DFT results

- Al1 B1 N1 P1 (Pmm2, orthorhombic): PET-MAD-S 1.6 (machine-learned potential) (remark: doubtful: it relaxed to a cell whose proportions differ from the given one's by over 8%) atomic volume 11.3 Å³ per atom
- Pb2 Se1 Sn2 Te3 (R3m, rhombohedral), under biaxial strain of -1% in the (0001) plane: HSE06 strain along the (0001) plane normal 1.235 %
- F2 Xe1 (I4/mmm, tetragonal), under 2 GPa pressure: HSE06+D3 (remark: without LO-TO splitting) top zone-centre optical mode 525 1/cm
- MoO₃-II (P2₁/m, monoclinic), uniaxial strain ε = +0.75% along [001]: rVV10 atomic volume 13.0 Å³ per atom; vs observed: unstrained MoO3 (Pnma): volume = 12.68 Å³/atom (diffraction)
- Ge1 Si2 Y2 (Immm, orthorhombic): vdW-DF3-opt1 enthalpy of formation -0.76 eV atom⁻¹
- C1 Mn2 (I4/mcm, tetragonal): mBEEF magnetic moment 1.38 μB/atom
- Co1 Ni4 Pd3 (P4/mmm, tetragonal): WC magnetic moment 0.69 μB/atom
- As1 Ca4 I2 P1 (P2/m, monoclinic): PBEsol ε(0) 12.6
- Ge1 O3 Zn1 (R32, rhombohedral): HISS calculated band gap 4.76 eV
- V6CuAg3 (Amm2): PBEsol atomic volume 14.0 Å³ per atom
- Mg4 O1 Sb2 (I4/mmm, tetragonal): TPSS enthalpy of formation -1.05 eV atom⁻¹
- Mg2PtCu (Fm-3m): WC average DOS within approximately ±0.2 eV of the Fermi level 0.312 states/eV per atom, average vF 10.23 10⁵ m/s
- Co1 Ni1 Ti1 (Imma, orthorhombic): PBEsol atomic volume 11.9 Å³ per atom
- Cl2 Cs2 F4 Pt1 (I4/mmm, tetragonal), +2% [001] uniaxial strain, lateral dimensions fixed: WC E_strain 0.619 meV/atom, σ (uniaxial, tension positive) 0.436 GPa
- Cu2 Ru3 W1 (P4/mmm, tetragonal), in the WPt₃Cu₂ lattice: r2SCAN+SOC average DOS within approximately ±0.2 eV of the Fermi level 1.406 states/eV per atom
- CaF2 (Pnnm): r2SCAN relative energy (fluorite-type polymorph taken as zero) 82.95 meV/atom